Relaxed structures from a DFT study of 3C-SiC (F-43m) with Pb on 1.56% of the Si sites (7.6×10²⁰ cm⁻³); periodic array of neutral dopants, at the undoped r2SCAN lattice

They can include metastable forms, forms that only their symmetry keeps from distorting, and reference structures, such as a clean host or a free molecule. Many lattices were held, and may come from another functional.

A doped cell (64 C, 1 Pb and 63 Si atoms), relaxed in r2SCAN on the undoped crystal's lattice:
128
Lattice="0 8.7134 8.7134 8.7134 0 8.7134 8.7134 8.7134 0" pbc="T T T"
Pb 0 0 0
Si 2.216 2.216 0.012
Si 4.357 4.357 0.001
Si 6.497 6.497 0.012
C 3.289 3.289 1.093
C 5.424 5.424 1.093
C 1.238 1.238 1.238
C 7.475 7.475 1.238
Si 2.216 0.012 2.216
Si 0.012 2.216 2.216
Si 4.362 2.182 2.182
Si 2.182 4.362 2.182
Si 6.531 4.352 2.182
Si 4.352 6.531 2.182
Si 8.702 6.497 2.216
Si 6.497 8.702 2.216
C 3.289 1.093 3.289
C 1.093 3.289 3.289
C 5.445 3.269 3.269
C 3.269 5.445 3.269
C 7.62 5.424 3.289
C 5.424 7.62 3.289
C 9.802 7.625 3.266
C 7.625 9.802 3.266
Si 4.357 0.001 4.357
Si 2.182 2.182 4.362
Si 6.531 2.182 4.352
Si 0.001 4.357 4.357
Si 4.357 4.357 4.357
Si 8.712 4.357 4.357
Si 2.182 6.531 4.352
Si 6.531 6.531 4.362
Si 10.892 6.535 4.357
Si 4.357 8.712 4.357
Si 8.713 8.713 4.357
Si 6.535 10.892 4.357
C 5.424 1.093 5.424
C 3.269 3.269 5.445
C 7.62 3.289 5.424
C 1.093 5.424 5.424
C 5.445 5.445 5.445
C 9.803 5.445 5.445
C 3.289 7.62 5.424
C 7.624 7.624 5.446
C 11.981 7.624 5.445
C 5.445 9.803 5.445
C 9.803 9.803 5.446
C 7.624 11.981 5.445
Si 6.497 0.012 6.497
Si 4.352 2.182 6.531
Si 8.702 2.216 6.497
Si 2.182 4.352 6.531
Si 6.531 4.362 6.531
Si 10.892 4.357 6.535
Si 0.012 6.497 6.497
Si 4.362 6.531 6.531
Si 8.713 6.535 6.535
Si 13.069 6.535 6.535
Si 2.216 8.702 6.497
Si 6.535 8.713 6.535
Si 10.892 8.713 6.535
Si 4.357 10.892 6.535
Si 8.713 10.892 6.535
Si 6.535 13.069 6.535
C 7.475 1.238 7.475
C 1.238 7.475 7.475
C 5.424 3.289 7.62
C 9.802 3.266 7.625
C 3.289 5.424 7.62
C 7.624 5.446 7.624
C 11.981 5.445 7.624
C 5.446 7.624 7.624
C 9.803 7.624 7.624
C 14.161 7.625 7.625
C 3.266 9.802 7.625
C 7.624 9.803 7.624
C 11.981 9.803 7.624
C 5.445 11.981 7.624
C 9.803 11.981 7.624
C 7.625 14.161 7.625
Si 6.497 2.216 8.702
Si 4.357 4.357 8.712
Si 8.713 4.357 8.713
Si 2.216 6.497 8.702
Si 6.535 6.535 8.713
Si 10.892 6.535 8.713
Si 4.357 8.713 8.713
Si 8.713 8.713 8.713
Si 13.07 8.713 8.713
Si 6.535 10.892 8.713
Si 10.892 10.892 8.713
Si 8.713 13.07 8.713
C 7.625 3.266 9.802
C 5.445 5.445 9.803
C 9.803 5.446 9.803
C 3.266 7.625 9.802
C 7.624 7.624 9.803
C 11.981 7.624 9.803
C 5.446 9.803 9.803
C 9.803 9.803 9.803
C 14.161 9.802 9.802
C 7.624 11.981 9.803
C 11.981 11.981 9.803
C 9.802 14.161 9.802
Si 6.535 4.357 10.892
Si 4.357 6.535 10.892
Si 8.713 6.535 10.892
Si 6.535 8.713 10.892
Si 10.892 8.713 10.892
Si 8.713 10.892 10.892
Si 13.069 10.892 10.892
Si 10.892 13.069 10.892
C 7.624 5.445 11.981
C 5.445 7.624 11.981
C 9.803 7.624 11.981
C 7.624 9.803 11.981
C 11.981 9.803 11.981
C 9.803 11.981 11.981
C 14.159 11.981 11.981
C 11.981 14.159 11.981
Si 6.535 6.535 13.069
Si 8.713 8.713 13.07
Si 10.892 10.892 13.069
Si 13.07 13.07 13.07
C 7.625 7.625 14.161
C 9.802 9.802 14.161
C 11.981 11.981 14.159
C 14.159 14.159 14.159
